Within PBEsol, ordered Si<sub>0.5</sub>Ge<sub>0.5</sub> (space group Amm2) (+3% shear, axes [100] and [001]) (remark: without LO-TO splitting) is found to have a highest Γ-point phonon frequency of 474 cm⁻¹. Measurements on Si0.5Ge0.5 (diamond-type random alloy, Fd-3m) find a highest zone-centre phonon of 490 cm⁻¹ (film, 300 K, Raman scattering).